Calculated properties

As measured, Pb2VO2(SeO3)2Cl (P21) has a = 8.333, b = 5.317, c = 10.71 Å (single crystal, 293 K, single-crystal X-ray diffraction, on the paper's own axes). At the HSE06+D3 level, Pb2VO2(SeO3)2Cl (P21) shows a cell parameter a of 8.266 Å, a lattice constant b of 5.260 Å, a cell length c of 10.628 Å and a ∠(a, c) of 111.67 deg.

According to PBE0, ilmenite-type NiTiO₃ (at the r2SCAN+U geometry) has a calculated Eg (direct) of 5.06 eV.

Experimentally, BeS (F-43m) has a formation enthalpy of -56 kcal/mol (zincblende, 298.15 K, solution calorimetry). According to vdW-DF3-opt2, zinc-blende BeS (F-43m) has a formation energy of -1.18 eV per atom.

According to vdW-DF3-opt2, CdFe₂O₄ spinel ferrite (remark: in its own antiferromagnetic order) has a net spin moment of 0.00 μ_B/atom.

According to HSE06+D3, 312 MAX phase Ti₃GeC₂ has a formation energy of -1.04 eV per atom.

According to HSEsol, monoclinic NaBa₂Cu₃S₅ (C2/m) has a formation energy of -1.22 eV per atom.

Experimentally, PbTiO3 (P4mm) has a formation enthalpy of -1195 kJ/mol (298 K). At the r2SCAN+D4 level, tetragonal perovskite PbTiO₃ shows a formation energy of -2.60 eV per atom.

According to revPBE+D3, orthorhombic LiMgPO₄ (Pnma) has a calculated band gap Eg of 5.83 eV.

In the lab, InAs (F-43m) shows a C44 of 39.59 GPa (zinc blende, 300 K). According to HSE06, zinc blende InAs has an elastic constant C33 of 83.9 GPa, an elastic constant C44 of 39.4 GPa and an elastic constant C66 of 39.4 GPa.

In experiments on YMg (Pm-3m), the shear modulus is 26.8 GPa (Voigt average from measured stiffnesses), the C11 is 53.3 GPa and the C12 is 36.4 GPa. According to LDA, CsCl-type YMg has an aggregate shear modulus of 22.8 GPa, an orientation-averaged Young's modulus of 58.8 GPa, a Poisson's ratio of a randomly oriented polycrystal of 0.287, an elastic constant C11 of 58.0 GPa, an elastic constant C12 of 40.1 GPa and an elastic constant C13 of 40.1 GPa.

According to MS2, spinel ZnCr₂O₄ (remark: in its own antiferromagnetic order) has a net spin moment of 0.00 μ_B/atom.

Experiment gives Ni2HfAl (Fm-3m) a formation enthalpy of -232.8 kJ/mol, or -0.6032 eV/atom (high-temperature direct synthesis calorimetry). According to r2SCAN+D4, Heusler Ni2HfAl (Fm-3m) has a formation energy of -0.63 eV per atom.

Measurements on SnO2 (P42/mnm) find a static permittivity of 9 (ceramic). According to r2SCAN+D3, rutile SnO₂ (P4₂/mnm) has an ε(0) of 11.1.

According to r2SCAN, AuCl3 (P21/c) has an atomisation energy per atom of 2.25 eV per atom.

At the G0W0 from r2SCAN level, monoclinic K₃CdB₅O₁₀ (P2₁/c) (r2SCAN-optimized structure) shows a calculated Eg (direct) of 7.16 eV.

At the HSE06+D3 level, tetragonal Gd₂CuO₄ (I4/mmm) shows a calculated Eg (direct) of 3.07 eV.